Simulation summary

InGaS₃ in Cmc2₁, uniaxial [001] strain of +0.5% by PET-OMAD-S+D3(BJ) (machine-learned potential) -> strain energy per atom 0.186 meV per atom, stress along the uniaxial loading direction (positive for tension) 0.558 GPa
Pd₃Si₄ in R3̄m by GGA-PBEsol -> ρ_calc 6.590 g/cc, mean NN distance 2.465 angstrom, cell parameter a 3.791 angstrom, cell length c 26.22 angstrom, mean distance d_avg of the 8 nearest atoms from the Pd site 2.524 angstrom
In₂Al₅Sb₆As in R3m, (0001) in-plane biaxial strain of -4.5%, no out-of-plane cell relaxation by HSE -> theoretical smallest direct gap 0.740 eV, average in-plane normal stress (+ tensile, − compressive) -7.247 GPa
C18H10Cl2O2S2 in P-1, at 4.5 GPa by HSE06+D3(BJ) -> theoretical E_gap 1.8 eV; vs measured: C18H10Cl2O2S2 (P-1) at ambient pressure: optical gap 2.08 eV (295 K, optical spectroscopy)
NaHg2GaS4 in I-42m, +0.75% biaxial strain in the (001) plane by HSE -> average volume per atom 25 Å3/atom
PtGe in P63/mmc, on the lattice of ZrGe by r²SCAN -> DOS within ~0.2 eV of E_F 0.493 states/eV per atom
ZnIn2GeO6 in R3, -0.8% uniaxial strain along [0001] by G0W0+BSE -> refractive index n at 589 nm with electron-hole interaction 2.105
Fe₂Co₃Pt₂Ni in Pmm2 by EAM (force field) -> lowest q = 0 optical phonon frequency ν_opt (minus sign if imaginary) 70.84 cm-1
ordered MgSe₀.₅S₀.₅ in P4̄m2, uniaxial strain ∥ [100]: -3%, transverse dimensions constant by PBEsol+D3(BJ) -> theoretical smallest direct gap 2.758 eV
Sn3Zn2SeTe4 in R3m by PET-OMat-S (machine-learned potential) (remark: without LO-TO splitting) -> highest optical phonon frequency at Γ 155 cm-1
Ti₂VTe₄ in P1̄, biaxial ε_∥ = +2.4%, (001) plane by GGA-PBEsol -> average volume per atom 23 Å3/atom
RuF₂I₂ in Cmmm by vdW-DF2 -> net spin moment 0.0 Bohr magnetons per atom
Hf₂Ti₂Cr₃N₇ in R3m, at 6 GPa by GGA-PBEsol -> cell parameter a 3.039 angstrom, cell length c 48.92 angstrom, ρ_calc 8.996 g/cc, mean NN distance 2.083 angstrom, minimum first-shell distance around Cr 2.037 angstrom, distance from Cr to its farthest first-shell neighbor 2.082 angstrom
PdCN₂ in P6₃/mmc by DFT-LDA (remark: doubtful: a missing or small moment may come from starting with too little spin, or none) -> theoretical E_gap 0.0 eV
HgRu₂P in Cmcm by GGA-PBEsol -> formation energy per atom -0.2 eV atom⁻¹
ordered Mg₀.₂Cd₀.₈S₀.₈Te₀.₂ in R3m by TASK -> theoretical E_gap 1.4 eV
AlSe₂ in P1 by rev-vdW-DF2 -> theoretical smallest direct gap 1.200 eV
InAl₃NSb₃ in Pmm2 by GGA-PBEsol -> DOS within ~0.2 eV of E_F 0.165 states/eV per atom, ν (Hill average) 0.357, longitudinal sound velocity v_l (polycrystalline) 4.209 km s⁻¹, transverse elastic wave velocity in the polycrystal 1.984 km s⁻¹, Debye temperature from elastic constants 231.3 K
4H-metallic silver in P6₃/mmc, uniaxial [0001] strain of -2% by revTPSS -> DOS within ~0.2 eV of E_F 0.270 states/eV per atom, avg. Fermi velocity v_F 13.59 10⁵ m/s
scheelite-type BaMoO4 in I41/a by LAK -> theoretical E_gap 4.7 eV; vs measured: optical gap 4.47 eV (scheelite, powder, ball-milled 30 min at 850 rpm, crystallite size 27 nm, UV-Vis absorption)
ZrPtS₄ in P2/m by PBE0@PBE -> theoretical E_gap 2.0 eV
MgB₂Te₄ in I4/m by GGA-PBEsol (remark: without LO-TO splitting) -> highest optical phonon frequency at Γ 632 cm-1
Pd₃InSn₂ in P6/mmm by r²SCAN-L -> DOS within ~0.2 eV of E_F 0.287 states/eV per atom
MgK₂SnS₄ in P4̄2m, with the lattice vectors of MgAg₂SnS₄ by r²SCAN0 -> theoretical E_gap 3.8 eV